Computed values

MnGeI (#164)
functional: r2SCAN+rVV10
maximum local magnetic moment: 4.33 μ_B
μ_0M_s: 0.00 T
magnitude of the spin polarisation P at the Fermi energy: 0.0 %
energy gain of the FM state over the most stable alternative spin configuration: -66 meV per magnetic atom

TiOBr (Pmmn)
functional: r2SCAN meta-GGA
atomic volume: 19.4 A^3/atom
experiment: volume = 18.77 Å³/atom (diffraction)

K₃SeS₂ (#189)
functional: r2SCAN+rVV10
net spin moment: 0.00 μ_B/atom

TlBiS₂ (#15)
functional: r2SCAN+rVV10
ρ_calc: 7.23 g/cm^3
cohesive energy: 3.19 eV per atom